At the DFT (r2SCAN) level, hexagonal PdCd₂In [#194] shows a shear modulus of 31 GPa and a Young's modulus of 82 GPa.
According to DFT (r2SCAN), tetragonal TaCo₂Ru [#123] has a net magnetic moment μ of 0.00 Bohr magnetons per atom.
According to DFT (r2SCAN), NiZrN2 [R-3m] has a net magnetic moment μ of 0.00 Bohr magnetons per atom.
According to DFT (r2SCAN), the (011) face of orthorhombic TaPt [#51] has a surface energy γ of 2.37 J/m^2.
At the DFT (r2SCAN) level, Y2PtSi6 [Cmce] shows a ΔHf of -0.70 eV per atom.
At the DFT (r2SCAN) level, orthorhombic Mg₂FeTi₃N₆ [#51] shows a net magnetic moment μ of 0.00 Bohr magnetons per atom.
At the DFT (r2SCAN) level, Ti25Mo5N29 [P4/m] shows a shear modulus of 185 GPa and a Young's modulus of 460 GPa.
At the DFT (r2SCAN) level, the (110) face of L10 PdHg shows a surface energy γ of 0.89 J/m^2.
According to DFT (r2SCAN), orthorhombic LiAl₂TaW₂N₆ [#36] has a shear modulus of 101 GPa and a Young's modulus of 268 GPa.
At the DFT (r2SCAN) level, monoclinic KTlLa₄O₄Te₃ [#12] shows a ΔHf of -2.69 eV per atom.
According to DFT (r2SCAN), rhombohedral SrSc₇As₄S₄ [#166] has a shear modulus of 61 GPa and a Young's modulus of 149 GPa.
At the r²SCAN+rVV10 level, tetragonal LiCu₂TaTe₄ [#111] shows a net magnetic moment μ of 0.00 Bohr magnetons per atom.
At the DFT (r2SCAN) level, orthorhombic Hf₆SbN₂ [#20] shows a net magnetic moment μ of 0.00 Bohr magnetons per atom.
According to hybrid DFT (HSE06), orthorhombic CdAl₂SiN₄ [#36] has a volume of 11.1 A^3/atom.
As measured, K2O (Fm-3m) has a volume of 22.22 Å³/atom (diffraction). According to HSE06+D3, rhombohedral K₂O [#166] has a volume of 25.8 A^3/atom.
According to r²SCAN+rVV10, Zn2Be8PoTe9 [P1] has a shear modulus of 37 GPa and a Young's modulus of 92 GPa.